DFT results

1. Sb8Te4SeS7 in Pm: PBE+D3(BJ) enthalpy of formation -0.25 eV atom⁻¹
2. β-ZnP2: PET-MAD-S 1.6 (machine-learned potential) enthalpy of formation -0.34 eV atom⁻¹ [experiment: ZnP2 (phase not stated): formation enthalpy -24.3 kcal/mol, or -0.351 eV/atom (298 K)]
3. Rb2PdHgI6 in #139: PBEsol (remark: doubtful: it includes the strain energy of another functional's geometry) enthalpy of formation -0.91 eV atom⁻¹
4. In6Se5S in Cm: PBE+D3(BJ) enthalpy of formation -0.50 eV atom⁻¹
5. LaYGeI2 in #160, free-standing 2D crystal, 1L: SevenNet-0+D3(BJ) (machine-learned potential) enthalpy of formation -1.45 eV atom⁻¹
6. LiScBiNbO6 in #6: PBE (remark: doubtful: it includes the strain energy of another functional's geometry) enthalpy of formation -2.39 eV atom⁻¹
7. Al5InN6 in C2/m: SCAN (remark: doubtful: it includes the strain energy of another functional's geometry) enthalpy of formation -1.12 eV atom⁻¹
8. Nb2SC MAX phase in #194: PBE (remark: doubtful: it includes the strain energy of another functional's geometry) enthalpy of formation -0.84 eV atom⁻¹
9. TiIrSi2 in #31: PET-OMat-S (machine-learned potential) enthalpy of formation -0.61 eV atom⁻¹
10. Cd5Se2Te3 in #119: PBEsol+D3 (remark: doubtful: it includes the strain energy of another functional's geometry) enthalpy of formation -0.37 eV atom⁻¹
11. TiTaAl4 in Amm2: PBE (remark: doubtful: it includes the strain energy of another functional's geometry) enthalpy of formation -0.34 eV atom⁻¹
12. In4AlP3Sb2 in R3m: r²SCAN+D4 (remark: doubtful: it includes the strain energy of another functional's geometry) enthalpy of formation -0.29 eV atom⁻¹
13. Ga3Al2P4As in #8: PBEsol enthalpy of formation -0.45 eV atom⁻¹
14. NbWSi4 in C2/m: RPBE (remark: doubtful: it includes the strain energy of another functional's geometry) enthalpy of formation -0.37 eV atom⁻¹
15. SnCrTe3, sheet: PET-OMat-S (machine-learned potential) enthalpy of formation -0.15 eV atom⁻¹
16. GeBiInTe4 in #160: r2SCAN (remark: doubtful: it includes the strain energy of another functional's geometry) enthalpy of formation -0.21 eV atom⁻¹
17. D019 Ti3Sn in P63/mmc: PBE (remark: doubtful: it includes the strain energy of another functional's geometry) enthalpy of formation -0.28 eV atom⁻¹
18. Ni3RuSi8 in #221: PBEsol (remark: doubtful: it includes the strain energy of another functional's geometry) enthalpy of formation -0.44 eV atom⁻¹
19. TaNbN2 in Pmm2: r2SCAN enthalpy of formation -1.37 eV atom⁻¹
20. Mn3Fe3Co2 in #115: MACE-MPA-0 (machine-learned potential) enthalpy of formation 0.05 eV atom⁻¹
21. L12 TiZn3: PET-OMat-S (machine-learned potential) enthalpy of formation -0.21 eV atom⁻¹
22. LaAsTe in #62: PBEsol+D3 (remark: doubtful: it includes the strain energy of another functional's geometry) enthalpy of formation -1.33 eV atom⁻¹
23. hexagonal GeO2: PW91 (remark: doubtful: it includes the strain energy of another functional's geometry) enthalpy of formation -1.59 eV atom⁻¹ [experiment: formation enthalpy -550 kJ/mol (298 K, thermochemical tables)]
24. In4GaSb3As2 in #8: PBEsol enthalpy of formation -0.11 eV atom⁻¹